{"formula": "ordered Hf0.5Zr0.5S2", "sg": "#10", "xc": "r2SCAN+rVV10", "remark": "doubtful", "electron band mass [m0]": 0.58}
{"formula": "ordered AlP0.25As0.75", "sg": "#160", "xc": "DFT-PBE", "lowest ω_opt(Γ) (< 0 if imaginary) [cm^-1]": 60.98}
{"formula": "NaZnCO3F", "sg": "#187", "case": "P = 6 GPa", "xc": "DFT-PBE", "remark": "doubtful", "direction-averaged hole mass m_h (harmonic mean) [m0]": 2.401}
{"formula": "cobalt aluminide", "sg": "#198", "case": "uniaxial strain ∥ [001]: -1%", "xc": "DFT-PBEsol", "density of electronic states g(E) within roughly 0.2 eV on either side of the Fermi level [states/eV per atom]": 0.769, "E(ε) − E(0) [meV per atom]": 0.970, "uniaxial stress σ (positive in tension) [GPa]": -2.619}
{"formula": "Fe2CoPtNi8", "sg": "#38", "case": "uniaxial strain ∥ [001]: -2.4%", "xc": "DFT-PBEsol", "lattice constant a [Å]": 3.581, "cell parameter along the b axis [Å]": 4.978, "c [Å]": 14.61, "theoretical density [g cm⁻³]": 10.65, "nearest-neighbor distance averaged over all atoms [Å]": 2.394, "shortest Pt–neighbor distance in the first coordination shell [Å]": 2.489}
{"formula": "ZnCd2F2Br4", "sg": "#71", "xc": "DFT (LDA)", "energy difference ΔE with respect to the I4/mmm ordered configuration [meV per atom]": -51.69}
{"formula": "zinc-blende ZnS", "sg": "#216", "xc": "DFT-PBE", "average high-frequency dielectric constant": 5.948, "zero-frequency electronic refractive index (directional average)": 2.439, "double refraction (n_e − n_o)": 0.000, "observed": "electronic permittivity = 5.13 (cubic), refractive index = 2.3 (zincblende); ZnS (wurtzite, P63mc): size of the birefringence = 0.02"}
{"formula": "ordered CuCd0.5Zn0.5O2", "sg": "#8", "xc": "DFT-PBE", "formation energy from the elements [eV/atom]": -0.74}
{"formula": "ferroelectric orthorhombic hafnium oxide", "xc": "RPBE", "atomic volume [Å3/atom]": 11.5, "observed": "HfO2 (P21/c): volume = 11.53 Å³/atom (diffraction)"}
{"formula": "CoFe", "sg": "#11", "xc": "MACE-MPA-0 (machine-learned potential)", "atomic volume [Å3/atom]": 11.6, "observed": "CoFe (Pm-3m): volume = 11.66 Å³/atom (diffraction)"}
{"formula": "ordered Sn0.25Ge0.75Se0.75Te0.25", "sg": "#6", "xc": "DFT (LDA)", "direction-averaged hole mass m_h (harmonic mean) [m0]": 0.346}
{"formula": "AuSi4", "sg": "#68", "xc": "r2SCAN+SOC", "remark": "doubtful: it includes the strain energy of another functional's geometry", "formation energy from the elements [eV/atom]": 0.38}
{"formula": "Pd3Ni3GeSi2", "sg": "P-6", "xc": "DFT (LDA)", "remark": "doubtful: it includes the strain energy of another functional's geometry", "formation energy from the elements [eV/atom]": -0.60}
{"formula": "Ni4GeSi3", "sg": "Pm", "xc": "DFT-PBE", "lattice constant a [Å]": 5.208, "cell parameter along the b axis [Å]": 3.415, "c [Å]": 5.675, "theoretical density [g cm⁻³]": 6.444, "nearest-neighbor distance averaged over all atoms [Å]": 2.303, "angle β between the conventional lattice vectors a and c [degrees]": 90.04}
{"formula": "HfZr2NbO8", "sg": "#25", "case": "biaxially strained by +1% in the (001) plane", "xc": "MACE-MPA-0 (machine-learned potential)", "atomic volume [Å3/atom]": 11.6}
{"formula": "LiCu7O4", "sg": "#12", "xc": "PBE+D4", "electron band mass [m0]": 2.67}